Computed values

formula	space group	system	functional	remark	top optical phonon [cm-1]	experiment
ZrAsP	P4/nmm	-	PET-OMat-S (machine-learned potential)	without LO-TO splitting	313	-
Sc2CAs	P6_3/mmc	-	PBEsol	without LO-TO splitting	563	-
HOF	P212121	-	HSE06+D3	without LO-TO splitting	3444	-
C54 TiSi2	Fddd	-3.6% biaxial strain in the (001) plane	LDA	without LO-TO splitting	454	-
ZnCd3Te4	I-42m	-	r2SCAN	without LO-TO splitting	168	-
Mg2AlIn3O8	R-3m	-	PBEsol	without LO-TO splitting	620	-
Pd2Se2IBr3	Pm	-	rVV10	without LO-TO splitting	226	-
MgZrCo	Cmcm	at 3 GPa	r2SCAN	without LO-TO splitting	297	-
V3Mo5	P4/mmm	-1.5% biaxial strain in the (001) plane, other dimensions held	PBEsol	without LO-TO splitting	316	-
zinc-blende SiGe	F-43m	+0.75% uniaxial strain along [110]	GFN1-xTB (tight binding)	without LO-TO splitting	332	Si0.5Ge0.5 (diamond-type random alloy, Fd-3m): highest zone-centre phonon = 490 cm⁻¹ (film, 300 K, Raman scattering)
V2Mn3Al	Cmmm	+0.8% uniaxial strain along [100]	PET-OMat-S (machine-learned potential)	without LO-TO splitting	394	-
PdNi2InSb	P3m1	at 2.5 GPa	r2SCAN	without LO-TO splitting	279	-
CsNaSeF6	P312	-1% biaxial strain in the (0001) plane	PBEsol	without LO-TO splitting	520	-
ZnTl2	I4/mcm	-	PET-OMat-S (machine-learned potential)	without LO-TO splitting	113	-
YVO4	P4/nbm	-	PET-OMAD-S (machine-learned potential)	without LO-TO splitting	789	YVO4 (I41/amd): highest zone-centre phonon = 891.1 cm⁻¹ (Raman)
GeSiN2O	Cc	-	r2SCAN	without LO-TO splitting	1009	-